A (101̄0) slab of HgZnSe₂ (space group P6₃mc) (7.2 Å slab) was studied in r2SCAN+D3(BJ), where its valence band maximum below the vacuum level equals 5.5 eV.
MgSiN₂ (space group R3̄m) was studied in r2SCAN, where its lattice parameter along the a axis equals 2.827 Å, its c-axis length equals 14.52 Å, its crystal density equals 3.987 g/cm³, its average distance from each atom to its closest neighbor equals 1.981 Å and its minimum interatomic distance equals 1.925 Å. In experiments on it, a = 2.838, c = 14.558 Å (powder). In experiments on MgSiN2 (Pna21), the density is 3140 kg/m³ (ceramic, 300 K).
Within PET-OMat-S (machine-learned potential), Co₂AlFe (space group P4/mmm) is found to have a bulk modulus K of 182 GPa.
A neutral Mo vacancy (next to 3 S and 3 Te) in a sheet of Mo4SeS3Te4 (36-atom cell) was studied in r2SCAN, where its largest local spin magnetic moment μ_spin equals 0.000 μB.
Within optB88-vdW, a Hf dopant on a Nb site (Hf_Nb) in Ta₃NbC₄ (space group Pm3̄m) (1 out of 4) is found to have a N(E) within ~0.4 eV of EF of 0.333 states/eV per atom.
A (100) slab of GaPO₄ (space group I4̄) (7.4 Å slab) was studied in PBE, where its valence band maximum below the vacuum level equals 8.5 eV.
Within PBE, MgCu5S6 (space group Cm) is found to have a lattice parameter along the a axis of 14.05 Å, a b lattice parameter of 3.725 Å, a c-axis length of 8.959 Å and a conventional unit-cell parameter β of 108.0 °.
Within r2SCAN, a (001) slab of scheelite-type YAsO₄ (space group I4₁/a) (8.4 Å slab) is found to have an average distance from each atom to its closest neighbor of 1.803 Å, a z_max − z_min of the slab's atomic positions of 7.402 Å and a minimum interatomic distance of 1.693 Å.
Within r2SCAN+D3(BJ), a (100) slab of SiO₂ (space group P2₁) (13.0 Å slab) is found to have a valence band maximum below the vacuum level of 7.1 eV. When SiO2 (amorphous) is measured, the ionisation energy is 9.4 eV.
A freestanding sheet of Hf₃TiSe₈ (space group C2/m) (N = 2 layers) was studied in PBE+D3(BJ) (remark: doubtful), where its N(E) within ~0.2 eV of EF equals 0.097 states/eV per atom.
A Cd dopant on a Ga site (Cd_Ga) in GaAlP₂ (space group Pmn2₁) (+1.5% equibiaxial strain parallel to (001), Cd doping level 12.5%) was studied in PBEsol, where its lattice parameter along the a axis equals 3.916 Å, its b lattice parameter equals 7.831 Å, its c-axis length equals 5.410 Å, its mean distance between the dopant and its 4 nearest neighbours equals 2.506 Å and its volumetric strain based on volume per atom equals 0.712 %.
Within PBEsol, a (111) slab of LaIn₃ (space group Pm3̄m) (10.9 Å slab) is found to have a vacuum work function of 3.6 eV.